## rhodium telluride (Rh<sub>2</sub>Te) (space group Fm-3m)
DFT-PBEsol results
volume per atom: 17.8 Å³ per atom

## scandium tantalum nitride (Sc<sub>2</sub>TaN<sub>3</sub>) (space group C2/m)
DFT-r2SCAN results
volume per atom: 10.9 Å³ per atom

## HfBeSi (space group I41md)
r2SCAN+rVV10 results
volume per atom: 14.0 Å³ per atom

## lithium rhenium oxide (Li<sub>4</sub>ReO<sub>5</sub>) (space group I4/m)
DFT-r2SCAN results
volume per atom: 8.6 Å³ per atom

## potassium palladium telluride (KPdTe) (space group Pnma)
DFT-PBEsol results
volume per atom: 30.1 Å³ per atom

## Rb2SiO3 (space group P63/m)
DFT-r2SCAN results
volume per atom: 24.4 Å³ per atom
expt.: Rb2SiO3 (P21/c): volume 19.01 Å³/atom (diffraction)

## potassium manganese vanadium oxide (KMnVO<sub>4</sub>) (space group R-3)
r2SCAN+U results
volume per atom: 15.9 Å³ per atom
expt.: KMnVO4 (P21/c): volume 14.10 Å³/atom (293 K, diffraction)

## Cr2O4F (space group P4/n)
DFT-r2SCAN results
volume per atom: 11.6 Å³ per atom

## As3 Cu1 Ge2 Si4 (space group Imm2)
DFT-HSE06 results
volume per atom: 21.0 Å³ per atom

## silver metagermanate (space group P4<sub>2</sub>/n)
r2SCAN+rVV10 results
volume per atom: 14.3 Å³ per atom

## intermetallic IrZn<sub>2</sub> (space group Cmmm)
r2SCAN+rVV10 results
volume per atom: 13.5 Å³ per atom

## B1 H4 Pd5 (space group C2/m)
DFT-r2SCAN results
volume per atom: 9.8 Å³ per atom